{"formula": "GdAl2", "sg": "Fd-3m", "xc": "PBE+D3", "elastic stiffness coefficient c33 [GPa]": 178, "elastic stiffness coefficient c44 [GPa]": 65.5, "elastic stiffness coefficient c66 [GPa]": 65.5, "expt.": "C44 64.61 GPa (4 K, measured elastic constants)"}
{"formula": "wolframite-type manganese(II) molybdate", "xc": "BLYP", "theoretical direct gap Eg^dir [eV]": 0.88}